DFT results

Task: estimate the RPBE result for Ra3AsI3 (Pmmm, No. 47) (compare: mixture).
Answer: GGA-RPBE atomic volume 54.83 A^3/atom and formation energy computed using the RPBE functional -1.518 eV atom⁻¹

Q: What does RPBE give for γ-MnO2 (C2/m) (compare: elements)?
A: The GGA-RPBE atomic volume is 10.18 A^3/atom, the formation energy computed using the RPBE functional is -1.540 eV atom⁻¹ and the largest atomic magnetic moment calculated with the RPBE functional is 2.41 Bohr magnetons.
In experiments on it, the volume is 9.73 Å³/atom (diffraction). In experiments on MnO2 (β, P42/mnm), the formation enthalpy is -520 kJ/mol, or -1.796 eV/atom (298.15 K).

Task: estimate the RPBE result for BeB2C2 (Pmmn) (compare: elements).
Answer: GGA-RPBE atomic volume 7.99 A^3/atom and formation energy computed using the RPBE functional -0.083 eV atom⁻¹

Task: estimate the RPBE result for MgNa6S4 (P6_3mc, No. 186) (compare: mixture).
Answer: GGA-RPBE atomic volume 23.78 A^3/atom and formation energy computed using the RPBE functional -1.119 eV atom⁻¹

Q: What does RPBE give for Sc2Sr3Si3O12 (Ia-3d, No. 230) (compare: mixture)?
A: The GGA-RPBE atomic volume is 13.05 A^3/atom and the formation energy computed using the RPBE functional is -2.941 eV atom⁻¹.

Q: What does RPBE give for AlB2-type TaB2 (compare: mixture)?
A: The GGA-RPBE atomic volume is 9.35 A^3/atom and the formation energy computed using the RPBE functional is -0.634 eV atom⁻¹.
As measured, it has a volume of 8.90 Å³/atom (diffraction) and a formation enthalpy of -209.3 kJ/mol (298 K).

Task: estimate the RPBE result for MnCuF4 (I4/mcm, No. 140) (compare: mixture).
Answer: GGA-RPBE atomic volume 12.33 A^3/atom, formation energy computed using the RPBE functional -1.863 eV atom⁻¹ and largest atomic magnetic moment calculated with the RPBE functional 4.34 Bohr magnetons

Q: What does RPBE give for BiCuBa (P6_3/mmc, No. 194) (compare: mixture)?
A: The GGA-RPBE atomic volume is 32.88 A^3/atom and the formation energy computed using the RPBE functional is -0.564 eV atom⁻¹.
Experiment gives BiCuBa (P63/mmc) a volume of 30.43 Å³/atom (diffraction).